Stillinger-Weber (force field) run on Zn3STe2 (Cm, #8), (010) biaxial strain, ε = +1.5% finished: energy relative to the unstrained cell = 4.706 meV/atom, mean in-plane stress, positive in tension = 1.929 GPa
SevenNet-0 (machine-learned potential) run on PtNi3Ga4 (Cmmm, #65) (remark: doubtful: it relaxed to a cell whose proportions differ from the given one's by over 8%) finished: volume = 13.2 Å³ per atom
PBE run on YZrS2 (R-3m, #166), under an applied pressure of 6 GPa finished: density of states within about 0.2 eV of the Fermi level = 0.453 states/eV per atom, mean Fermi velocity = 7.571 10⁵ m/s
HSE03 run on ordered In0.75Al0.25N (R3m, #160) finished: calculated band gap = 0.80 eV
LDA run on GeSi2N4 (Pm), -1% uniaxial strain along [010] finished: volume = 10.9 Å³ per atom
PBE run on ordered CrSe0.5Te0.5 (P-3m1, #164) finished: volume = 21.1 Å³ per atom
GFN1-xTB (tight binding) run on 3R-MoS2 (R3m) (remark: doubtful: it relaxed to a cell whose proportions differ from the given one's by over 8%) finished: elastic constant C33 = 75.24 GPa, elastic constant C44 = 8.97 GPa, Poisson's ratio (Hill average) = 0.288; vs measured: C33 48.32 GPa (3-layer polytype, Raman interlayer breathing modes), C44 16.9 GPa (3-layer polytype, Raman interlayer shear modes)
PBEsol run on SiTi (I-4m2, #119) finished: density of states within about 0.2 eV of the Fermi level = 0.411 states/eV per atom, mean Fermi velocity = 4.019 10⁵ m/s
PBEsol run on ordered Cd0.25Mg0.5Zn0.25O (Amm2, #38) finished: calculated smallest direct gap = 1.492 eV
PBE+U run on Ba2TiSnO6 (P4/mmm, #123), (110) biaxial strain, ε = -1% finished: calculated band gap = 1.62 eV
PET-MAD-S 1.6 (machine-learned potential) run on Cs2CuBiF6 (P4/mmm) finished: volume = 19.3 Å³ per atom
PET-OMAD-S (machine-learned potential) run on ordered Hg0.5Zn0.5S0.5Se0.5 (R3m, #160) finished: volume = 23.7 Å³ per atom
PBE run on LaCrGe2 (Cmcm, #63), +3.38% [100]/[001] shear strain finished: density of states within about 0.2 eV of the Fermi level = 0.564 states/eV per atom, spin polarisation near the Fermi level = -9.57 %, largest spin moment on one atom = 3.171 μB, energy relative to the unstrained cell = 1.055 meV/atom, shear stress = 0.442 GPa
EAM (force field) run on Fe6PtNi (P4/mmm, #123), (001) biaxial strain, ε = +2% (remark: doubtful: it relaxed to a cell whose proportions differ from the given one's by over 8%) finished: energy relative to the unstrained cell = 5.634 meV/atom, mean in-plane stress, positive in tension = 3.941 GPa
PET-OMat-S (machine-learned potential) run on NiRhAsBi (P3m1, #156) finished: lowest optical phonon at the zone centre (negative if imaginary) = 91.83 cm⁻¹
PBE run on ordered Ba0.5Ca0.5ZrO3 (Imm2, #44) finished: density = 5.298 g/cm³, mean distance to the nearest neighbour = 2.191 Å, lattice constant a = 5.917 Å, lattice constant b = 8.238 Å, lattice constant c = 5.862 Å, mean distance from the Zr site to its 6 nearest neighbours = 2.120 Å
rev-vdW-DF2 run on AlBP2 (P3m1, #156) finished: volume = 15.2 Å³ per atom
PET-OMAD-S (machine-learned potential) run on ordered Ge1.5Si1.5N4 (R-3m, #166), [0001] axis strained uniaxially by -2.4% finished: energy relative to the unstrained cell = 10.16 meV/atom, uniaxial stress, positive in tension = -15.16 GPa
PBEsol run on Hf2Ti2VN5 (I4/mmm, #139) finished: lattice constant a = 3.064 Å, lattice constant c = 21.55 Å, density = 9.421 g/cm³, mean distance to the nearest neighbour = 2.073 Å, shortest distance from Ti to its first shell of neighbours = 1.985 Å, longest distance from Ti to its first shell of neighbours = 2.266 Å
PBE run on Zn3InGaO6 (R3m, #160) finished: density = 5.849 g/cm³, mean distance to the nearest neighbour = 2.003 Å, lattice constant a = 3.339 Å, lattice constant c = 42.05 Å, mean distance from the Ga site to its 5 nearest neighbours = 1.956 Å
PBEsol run on Mg2HgSeTe2 (I-4m2) (remark: doubtful) finished: mean electronic relative permittivity = 7.910, long-wavelength refractive index (mean over directions) = 2.812
SevenNet-l3i5 (machine-learned potential) run on K4CdP2 (R-3m), +1.6% uniaxial strain along [11-20] finished: energy relative to the unstrained cell = 0.663 meV/atom, uniaxial stress, positive in tension = 0.360 GPa
PET-MAD-S 1.6 (machine-learned potential) run on Mg14SnSb (Amm2, #38), (001) biaxial strain, ε = +2.4% finished: volume = 23.5 Å³ per atom
PBEsol run on ordered Ga0.8Al0.2As (I-4, #82), (001) biaxial strain, ε = -0.8% finished: hole mass (harmonic mean over directions) = 0.106 m_e, energy relative to the unstrained cell = 1.048 meV/atom, mean in-plane stress, positive in tension = -0.917 GPa